According to GGA-PBE, Ni$_4$SeTe$_3$ in P$\bar{3}$m1, no. 164 (P$\bar{3}$m1-type order, 50% pairs of dissimilar atoms) has an energy relative to the P-6m2 order of -0.621 meV/atom.
According to SevenNet-l3i5 (machine-learned potential), Hf$_3$ZrO$_8$ in P$\bar{4}$2m, no. 111 has a volume of 11.4 Å³/atom.
According to r²SCAN, delta-MoN in P6$_3$mc, no. 186 (-3% [1$\bar{1}$00] uniaxial strain) (remark: doubtful: the cells may differ in a second way, such as a distortion that only some of them made, so their differences needn't come from the stated change) has a density of states within about 0.4 eV of the Fermi level of 0.394 states/eV per atom, an energy relative to the unstrained cell of 12.10 meV/atom and a uniaxial stress, positive in tension of -15.42 GPa.
At the GW (G0W0@PBE) level, calcite-type GaBO$_3$ shows a theoretical smallest direct gap of 6.573 eV.
According to GGA-PBE, WVN$_2$ in P4/mmm, no. 123 has a magnetic moment of 0.18 μB/atom.
At the RPBE level, B2 RbCl ((110) in-plane biaxial strain of +2.4%, no out-of-plane cell relaxation) shows an energy relative to the unstrained cell of 3.913 meV/atom and a mean in-plane stress, positive in tension of 0.560 GPa.
According to LAK, MoWO6 in P4mm (+2.25% biaxial strain in the (001) plane) has a volume of 14.7 Å³/atom.
At the GGA-PBE level, Co$_3$Mn in Pm$\bar{3}$m, no. 221 (+1% equibiaxial strain in (001)) (remark: doubtful) shows a volume of 10.4 Å³/atom.
At the PET-OMAD-S (machine-learned potential) level, AuPd$_4$ in R$\bar{3}$m, no. 166 shows an elastic constant C44 of 33.65 GPa, a Poisson's ratio (Hill average) of 0.406, a longitudinal speed of sound in a polycrystal of 4.122 km/s, a transverse speed of sound in a polycrystal of 1.641 km/s and an elastic Debye temperature of 224.3 K.
At the GGA-PBEsol level, rock salt ZrN shows a density of states within about 0.4 eV of the Fermi level of 0.315 states/eV per atom, a shear modulus (Hill average) of 164.1 GPa, a Young's modulus (Hill average) of 409.4 GPa, a Poisson's ratio (Hill average) of 0.247, a longitudinal speed of sound in a polycrystal of 8.130 km/s and a transverse speed of sound in a polycrystal of 4.710 km/s. In experiments on it, the shear modulus is 157 GPa (cubic rocksalt), the Young's modulus is 510 GPa (fcc) and the Poisson's ratio is 0.26.
At the GGA-PBEsol level, TiO2 in Pnma (-3% biaxial strain in the (001) plane) shows a static dielectric constant of 12.2. Experimentally, unstrained TiO2 (rutile, P42/mnm) has a static permittivity of 90 (microwave substrate).
At the GGA-PBE level, InAlPSb in Pmm2, no. 25 shows a theoretical band gap of 0.32 eV.
At the GGA-PBEsol level, Li$_2$BaMgP$_2$O$_8$ in P$\bar{3}$m1, no. 164 shows a volume of 11.8 Å³/atom.
At the GGA-PBE level, Hf$_3$CrMn$_2$ in Fd$\bar{3}$m, no. 227 shows a largest spin moment on one atom of 1.190 μB.
At the PBE+D3 level, InGa$_2$AlSb$_4$ in Pm, no. 6 (remark: doubtful: it includes the strain energy of another functional's geometry) shows a formation energy of -0.14 eV/atom.
At the HSE06@PBE level, AsN in Cmc2$_1$, no. 36 shows a theoretical smallest direct gap of 2.609 eV.
At the SevenNet-0 (machine-learned potential) level, Ba$_2$TiRuO$_6$ in Fm$\bar{3}$m, no. 225 shows a formation energy of -2.46 eV/atom.
At the optB88-vdW level, WTaS$_4$ in P$\bar{6}$m2, no. 187 (1.5 GPa) shows a density of states within about 0.2 eV of the Fermi level of 0.399 states/eV per atom.
At the r²SCAN level, a sheet of GeCrTe$_3$ (biaxially strained in plane by +1%) shows an electron affinity of 4.55 eV.
According to PBE0@PBE, Mg2CdZnS4 in P3m1 (on the lattice of Mg2CdZnSe4) has a theoretical smallest direct gap of 3.306 eV.
At the GGA-PBEsol level, Zr$_2$CoNiSi$_4$ in Pm, no. 6 shows a lattice constant a of 5.187 Å, a lattice constant b of 3.692 Å, a lattice constant c of 6.108 Å, a density of 5.859 g/cm³, a mean distance to the nearest neighbour of 2.388 Å and a β of the conventional cell of 92.19 °.
At the GGA-PBE level, TiVO$_4$ in I$\bar{4}$m2, no. 119 (4 GPa) shows a volume of 11.1 Å³/atom.
According to DFT-LDA, CrB in Cmcm (+2% uniaxial strain along [010]) has a volume of 8.0 Å³/atom. Experimentally, unstrained CrB (Cmcm) has a volume of 8.55 Å³/atom (diffraction).
According to PW91+SOC, Ga$_3$Al$_3$N$_5$As in Cm, no. 8 (+2% equibiaxial strain in (001)) has a density of states within about 0.4 eV of the Fermi level of 0.042 states/eV per atom.